| Compound | Symmetry | Case | expt. | Method | Remark | Result |
|---|---|---|---|---|---|---|
| YSc2InN4 | Cmmm | +0.5% biaxial strain in the (001) plane | - | HSE06 hybrid DFT | - | computed band gap 1.83 eV |
| B2 RuAl | Pm-3m | +4.5% shear strain between [001] and [110] | - | HSE06 hybrid DFT | - | lowest Γ-point phonon frequency excluding acoustic modes (imaginary reported as negative) 286.8 1/cm |
| Ni<sub>2</sub>PdSc<sub>3</sub> | P4/mmm | - | - | r2SCAN meta-GGA | - | average DOS within approximately ±0.2 eV of the Fermi level 0.582 states/eV per atom; ħω_p (directional average) 6.136 eV; ab-plane unscreened plasma frequency 6.121 eV; Drude plasma frequency for light polarized along c 6.166 eV; directionally averaged resistivity–mean free path product 8.253 10⁻¹⁶ Ω m²; ρλ perpendicular to the c-axis 8.086 10⁻¹⁶ Ω m² |
| ZnCd<sub>2</sub>Se<sub>3</sub> | Cm | - | - | PET-OMAD-S (machine-learned potential) | - | maximum phonon frequency at Γ (simulation cell) 217.1 1/cm |
| Ag<sub>2</sub>LiSi | Fm-3m | - | - | DFT (PBEsol) | without LO-TO splitting | top zone-centre optical mode 356 1/cm |
| AlZn<sub>2</sub>AgSe<sub>2</sub>S<sub>2</sub> | Fmm2 | - | - | r2SCAN meta-GGA | - | formation enthalpy -0.86 eV atom⁻¹ |
| AuGe<sub>2</sub>SiP<sub>4</sub> | Fmm2 | - | - | HSE06 hybrid DFT | doubtful: the cell's symmetry or starting geometry may have kept it from a lower structure | average DOS within approximately ±0.2 eV of the Fermi level 0.268 states/eV per atom |
| Ir | - | uniaxial strain ∥ [110]: +1.6% | - | HISS | - | average DOS within approximately ±0.2 eV of the Fermi level 0.644 states/eV per atom; avg. Fermi velocity v<sub>F</sub> 10.11 10⁵ m/s |
| AlAs | - | (111) biaxial strain, ε<sub>∥</sub> = +1%, ε<sub>⊥</sub> = 0 | unstrained AlAs (F-43m): band gap = 2.17 eV (indirect, approximate) | DD-r2SCANH | - | computed band gap 2.26 eV |
| C<sub>3</sub>IN | P2<sub>1</sub>/m | at 3 gigapascals | - | HSE06+D3 | - | computed band gap 3.64 eV |
| Bi2O2Se | I4/mmm | - | formation enthalpy = -438 kJ/mol (give or take 0.035, at 298 K, from decomposition pressures) | r2SCAN meta-GGA | - | formation enthalpy -1.07 eV atom⁻¹ |
| CsI<sub>2</sub> | C2/m | (100) biaxial strain, ε = +1% | - | r2SCAN meta-GGA | - | distance from cesium to the furthest atom in its first coordination sphere 4.346 Å; perpendicular strain ε<sub>⊥</sub> along the (100) normal -0.555 % |
| CsF<sub>2</sub> | I4/mmm | - | - | r2SCAN meta-GGA | - | lattice parameter along the a axis 4.176 Å; c lattice constant 7.300 Å; theoretical density 4.458 g/cm3; average nearest-neighbor distance 2.234 Å; min. Cs–1NN distance 2.632 Å; distance from cesium to the furthest atom in its first coordination sphere 2.632 Å |
| La2LuSnN | P4/mmm | - | - | DFT (PBEsol) | - | C33 166.6 GPa; C44 54.64 GPa; ħω_p (directional average) 3.904 eV; ab-plane unscreened plasma frequency 3.910 eV; Drude plasma frequency for light polarized along c 3.891 eV; directionally averaged resistivity–mean free path product 13.91 10⁻¹⁶ Ω m² |
| AlZnPS | R3m | - | - | TASK | - | hole effective mass m<sub>h</sub>* harmonically averaged over directions 0.419 mₑ |
| InGa4P2Sb3 | R3m | on the lattice of InGa4P2As3 | - | HSE06 hybrid DFT | doubtful | computed smallest direct gap 0.314 eV |